InF3 (R-3c)
functional: DFT (PBE)
lattice constant a: 5.589 Å
c: 14.569 Å
measured: a = 5.41, c = 14.377 Å (diffraction)

P-phase NaNbO3 (Pbcm)
functional: PBE+D3
lattice constant a: 5.511 Å
lattice constant b: 5.587 Å
c: 15.475 Å
measured: a = 5.503, b = 5.568, c = 15.516 Å (diffraction, on the paper's own axes)

layered perovskite RuSr2O4
functional: optB88-vdW
lattice constant a: 3.873 Å
c: 12.840 Å
measured: a = 3.871, c = 12.74 Å (K2NiF4 type, tetragonal, powder, diffraction)

rutile MnF2 (P42/mnm)
functional: DFT (PBE)
lattice constant a: 4.937 Å
c: 3.321 Å
measured: a = 4.873 Å (rutile)

defect stannite In2HgTe4
functional: revPBE
lattice constant a: 6.405 Å
c: 13.232 Å
measured: a = 6.186, c = 12.37 Å (defect stannite)

NaInTe2O6 (Pbca)
functional: r2SCAN0
lattice constant a: 8.294 Å
lattice constant b: 13.546 Å
c: 10.577 Å
measured: a = 8.265, b = 13.568, c = 10.673 Å (298 K, diffraction, on the paper's own axes)

delta-Ni2Si
functional: r2SCAN+D4
lattice constant a: 4.908 Å
lattice constant b: 3.689 Å
c: 6.988 Å
measured: a = 5.001, b = 3.727, c = 7.054 Å (powder, Guinier X-ray diffraction, on the paper's own axes)

InTlP2Se6 (P-1)
functional: vdW-DF-cx
lattice constant a: 6.448 Å
lattice constant b: 7.461 Å
c: 12.138 Å
unit-cell parameter α: 100.14 degrees
lattice angle β: 93.70 degrees
unit-cell parameter γ: 114.28 degrees